DFT results

At the HSE12 level, PtMn (Pm-3m) (remark: not the ground state) shows a calculated energy gap of 0.00 eV. In experiments on PtMn (P4/mmm), the band gap is 0 eV (metallic, no gap).
According to DFT (r2SCAN), BeZnSe$_{2}$ (Pmn2$_{1}$, no. 31) has a formation energy from the elements of -0.87 eV/atom.
At the DFT-PBEsol level, Sc$_{2}$TiN (Immm, no. 71) shows a Poisson's ratio (Hill) of 0.287, a polycrystalline P-wave velocity of 6.739 km s⁻¹, a speed of sound (shear waves, polycrystal) of 3.684 km s⁻¹ and a Debye temperature derived from elastic moduli of 480.7 K.
At the PBE0 level, NaAgC2 (P4/mmm) shows an elastic stiffness c33 of 348.4 GPa, an elastic stiffness c44 of 3.43 GPa and a Poisson's ratio (Hill) of 0.287.
According to DFT (r2SCAN), Cu2Si (Fm-3m) has a density of states within about 0.2 eV of the Fermi energy of 0.355 states/eV per atom and a mean Fermi velocity ⟨v$_{F}$⟩ of 10.99 10⁵ m/s.
According to N12, Cs$_{3}$OI (Pm$\bar{3}$m, no. 221) has a directional harmonic mean hole mass ⟨1/m$_{h}$*⟩⁻¹ of 0.979 m₀, a G$_{H}$ of 8.87 GPa, a modulus of elasticity (Hill average) of 22.12 GPa, an elastic stiffness c11 of 28.45 GPa and an elastic stiffness c12 of 7.62 GPa.
At the DFT-PBEsol level, Ca3AsFBr2 (P4/mmm) shows a directional harmonic mean hole mass ⟨1/m$_{h}$*⟩⁻¹ of 0.319 m₀, a G$_{H}$ of 26.18 GPa, a modulus of elasticity (Hill average) of 64.44 GPa, an elastic stiffness c11 of 98.58 GPa and an elastic stiffness c12 of 16.24 GPa.
At the DFT-PBEsol level, Ti$_{4}$PdHg (P4/mmm, no. 123) (remark: without LO-TO splitting) shows a highest Γ-point phonon frequency of 305 cm^-1.
At the DFT (LDA) level, Co$_{4}$Al$_{4}$SiGe (C2/m, no. 12) (remark: doubtful: it includes the strain energy of another functional's geometry) shows a Co$_{2}$Al$_{2}$Si–Co$_{2}$Al$_{2}$Ge mixing energy (P$\bar{3}$m1 endmembers as reference) of 1.069 meV atom⁻¹.
At the HSE12s level, ordered InP$_{0.5}$Sb$_{0.5}$ (C2/m, no. 12) shows a mean atomic volume of 24.1 Å³ per atom.
At the DFT (r2SCAN) level, HfPtAg (I4mm, no. 107) shows a formation energy from the elements of -0.71 eV/atom.
According to DFT (r2SCAN), Sn$_{2}$Ge$_{7}$CSi$_{2}$ (P1, no. 1) has an average distance from C to its 4 nearest neighbors of 2.055 Å.
At the HISS level, LaZnGe (Imma, no. 74) shows a calculated energy gap of 0.00 eV.
According to DFT (r2SCAN), Rb$_{2}$CaCdF$_{6}$ (Fm$\bar{3}$m, no. 225) has a mean atomic volume of 17.4 Å³ per atom.
According to TM, Y$_{3}$Pt$_{2}$CuAl$_{3}$ (P$\bar{6}$2m, no. 189) has a density of states within about 0.2 eV of the Fermi energy of 0.603 states/eV per atom.
At the DFT-PBEsol level, Na3H2F (P-3m1) shows a directional harmonic mean hole mass ⟨1/m$_{h}$*⟩⁻¹ of 2.112 m₀, a G$_{H}$ of 23.20 GPa, a modulus of elasticity (Hill average) of 55.54 GPa, an elastic stiffness c11 of 62.25 GPa and an elastic stiffness c12 of 14.54 GPa.
At the DFT-PBEsol level, GdTeSe$_{2}$O (P4/nmm, no. 129) (+1.2% shear strain between [100] and [001]) shows a density of states within about 0.2 eV of the Fermi energy of 0.141 states/eV per atom, a spin polarization P close to the Fermi level of 0.43 %, a maximum site-projected spin moment of 6.854 Bohr magnetons, an E$_{strain}$ of 0.167 meV atom⁻¹ and a τ of 0.214 GPa.
According to optB88-vdW, Cu$_{2}$SiSe$_{2}$Te (Imm2, no. 44) has a mean atomic volume of 23.6 Å³ per atom.
According to DFT (LDA), NbPdGe (P6$_{3}$mc, no. 186) has a mean atomic volume of 15.4 Å³ per atom.
According to DFT (r2SCAN), MgCd3Zn2Se6 (P3m1) has a mean atomic volume of 26.4 Å³ per atom.
According to DFT (LDA), HfZrAg (I4mm, no. 107) has a calculated energy gap of 0.00 eV.
According to DFT-PBEsol, CaMn$_{2}$Sb$_{2}$ (P2$_{1}$/m, no. 11) has a crystallographic density D$_{x}$ of 6.276 g/cm³, a mean nearest-neighbour (NN) spacing of 2.644 Å, a lattice parameter a of 7.093 Å, a lattice parameter b of 4.092 Å, a lattice constant c of 7.178 Å and a conventional-cell β of 91.89 degrees.
At the MS0 level, Li$_{2}$PbGeSe$_{2}$S$_{2}$ (Fmm2, no. 42) shows a formation energy from the elements of -0.83 eV/atom.
According to hybrid DFT (HSE06), Sn$_{4}$PbSeTe$_{4}$ (Cm, no. 8) has a directional harmonic mean hole mass ⟨1/m$_{h}$*⟩⁻¹ of 0.080 m₀ and a Pb$_{5}$SeTe$_{4}$–Sn$_{5}$SeTe$_{4}$ mixing energy (C2/m endmembers as reference) of -2.683 meV atom⁻¹.